Calculated properties

Calculations on YAgCoF6 (P321) with PBE+U yield a largest spin moment on one atom of 2.810 μB. Calculations on Ca2CdCr3O9 (P21/m) with DFT (r2SCAN) yield a largest spin moment on one atom of 2.280 μB. Calculations on CrF2 (chromium(II) fluoride) (P2_1/c) (+2.4% biaxial strain parallel to (100)) with r²SCAN0 yield a largest spin moment on one atom of 3.791 μB. Experimentally, unstrained CrF2 (P21/c) has an ordered moment of 3.96 μB (for Cr, 4.2 K). Calculations on CsMnF3 (cesium manganese fluoride) (Pm-3m) (lattice parameters set to CsTiF3 values) with DFT (PBE) yield a largest spin moment on one atom of 4.949 μB. Measurements on unstrained CsMnF3 (Pm-3m) find an ordered moment of 4.77 μB (for Mn, 10 K, neutron powder diffraction).